Simulation summary

* WSeTe, atomically thin sheet: HSE06@PBE calculated width of the largest electronic gap close to EF 1.849 eV, calculated E_LUMO − E_HOMO 1.849 eV
* AlInMgO₄ (R3m), neutral O self-interstitial, 28-atom host supercell: HSE06@PBE calculated width of the largest electronic gap close to EF 3.926 eV, calculated E_LUMO − E_HOMO 3.926 eV
* PtSnS₂Se₂ (P3m1): rSCAN calculated width of the largest electronic gap close to EF 0.652 eV, calculated E_LUMO − E_HOMO 0.652 eV
* ordered Hf₀.₇₅Zr₀.₂₅O₂ (Amm2): PBE0@PBE calculated width of the largest electronic gap close to EF 7.148 eV, calculated E_LUMO − E_HOMO 7.148 eV
* GeSb₂Te₄, atomically thin sheet: HSE03 calculated width of the largest electronic gap close to EF 0.496 eV, calculated E_LUMO − E_HOMO 0.496 eV
* SnGeSi2O8 (Immm), neutral O vacancy (next to 1 Ge, 1 Si and 1 Sn), 36-atom cell: HSE06@PBE calculated width of the largest electronic gap close to EF 3.359 eV, calculated E_LUMO − E_HOMO 3.359 eV
* ordered Ga₀.₅Al₀.₅P₀.₅Sb₀.₅ (R3m): DFT-PBEsol calculated width of the largest electronic gap close to EF 0.270 eV, calculated E_LUMO − E_HOMO 0.270 eV
* α-BeBr₂, neutral Br self-interstitial, 30-atom host supercell: HSE06@PBE calculated width of the largest electronic gap close to EF 3.983 eV, calculated E_LUMO − E_HOMO 1.680 eV, net spin magnetization integrated over the cell 1 μ_B, largest local magnetic moment (spin contribution) 0.303 μ_B
* Cu₂O (Pn3̄m), Mn-on-Cu substitution, 1 of 32 replaced: DFT-HSE06 calculated width of the largest electronic gap close to EF 1.212 eV, calculated E_LUMO − E_HOMO 0.590 eV, net spin magnetization integrated over the cell 4 μ_B, largest local magnetic moment (spin contribution) 4.240 μ_B; vs observed: undoped Cu2O (cuprite, Pn-3m): band gap = 2.17 eV (single crystal, 1.2 K, optical absorption)
* ordered PbZr₀.₅Ti₀.₅O₃ (Pmm2), neutral O vacancy defect (next to 2 Zr), 30-atom host supercell: DFT-PBEsol calculated width of the largest electronic gap close to EF 1.346 eV, calculated E_LUMO − E_HOMO 0.656 eV
* ordered Cd₀.₅Zn₀.₅SnO₃ (R3): PBE+D3(BJ) calculated width of the largest electronic gap close to EF 1.332 eV, calculated E_LUMO − E_HOMO 1.332 eV
* Sc₄YN₅ (Immm), Pb-on-Sc substitution (site 2 of 2), 1 of 12 replaced: PBE+rVV10L calculated width of the largest electronic gap close to EF 0.222 eV, calculated E_LUMO − E_HOMO 0.000 eV
* hexagonal GeO₂, neutral O vacancy defect, 27-atom host supercell: HSE06@PBE calculated width of the largest electronic gap close to EF 4.975 eV, calculated E_LUMO − E_HOMO 4.975 eV; vs observed: undoped GeO2 (hexagonal, quartz type, P3121): band gap = 6.6 eV
* WSSe (P-3m1), neutral S vacancy, under +1.5% of biaxial strain in the (0001) plane (on the ordered crystal's own axes), 24-atom cell: HSE06@PBE calculated width of the largest electronic gap close to EF 0.834 eV, calculated E_LUMO − E_HOMO 0.834 eV; vs observed: WSSe (P3m1): optical gap = 1.9 eV (film, 1 layer, 0 K, photoluminescence)
* zinc-blende GaN (F-43m): PBEsol+D3(BJ) calculated width of the largest electronic gap close to EF 1.841 eV, calculated E_LUMO − E_HOMO 1.841 eV; vs observed: band gap = 3.3 eV (cubic)
* ordered Mg₀.₂Cd₀.₄Zn₀.₄S (R3m): DFT-r2SCAN calculated width of the largest electronic gap close to EF 2.079 eV, calculated E_LUMO − E_HOMO 2.079 eV
* ordered In₀.₇₅Ga₀.₂₅Se₀.₇₅S₀.₂₅ (P3m1), Sb-on-S substitution, 1 in every 4, with -3% equibiaxial strain parallel to (0001) in the ordered crystal's frame: r2SCANh calculated width of the largest electronic gap close to EF 1.395 eV, calculated E_LUMO − E_HOMO 0.000 eV
* ordered AlTe₀.₅Se₀.₅, Bi-on-Se substitution in a sheet, 1 of 9 replaced: PBE0@PBE (remark: doubtful) calculated width of the largest electronic gap close to EF 1.403 eV
* ordered In₀.₅Al₀.₅P (P3m1): HSEsol calculated width of the largest electronic gap close to EF 2.218 eV, calculated E_LUMO − E_HOMO 2.218 eV; vs observed: In0.5Al0.5P (alloy, F-43m): smallest direct gap = 2.61 eV (film, 6e+17 carriers per cm³, p-type cladding layer in laser structure, photoreflectance)
* NaCuO2 (C2/m), F substituting for O, 16.7% F: DFT-HSE06 calculated width of the largest electronic gap close to EF 1.066 eV, calculated E_LUMO − E_HOMO 0.341 eV, net spin magnetization integrated over the cell 1 μ_B, largest local magnetic moment (spin contribution) 0.482 μ_B
* ordered In₀.₂₅Ga₀.₅Al₀.₂₅P (Cm): r2SCAN+D3(BJ) calculated width of the largest electronic gap close to EF 1.554 eV, calculated E_LUMO − E_HOMO 1.554 eV
* YInO3 (R32), N substituting for O (site 1 of 2), 1 in 18: DFT-PBE calculated width of the largest electronic gap close to EF 1.265 eV, calculated E_LUMO − E_HOMO 0.526 eV; vs observed: undoped YInO3 (P63cm): band gap = 3.8 eV (powder, diffuse reflectance edge)
* ordered MoS₀.₅Te₁.₅ (P3m1): rev-vdW-DF2 calculated width of the largest electronic gap close to EF 0.244 eV, calculated E_LUMO − E_HOMO 0.244 eV
* Ge₂SiN₄ (Cc), neutral Si-on-Ge antisite (site 2 of 2), 28-atom host supercell: HSE03 calculated width of the largest electronic gap close to EF 3.625 eV, calculated E_LUMO − E_HOMO 3.625 eV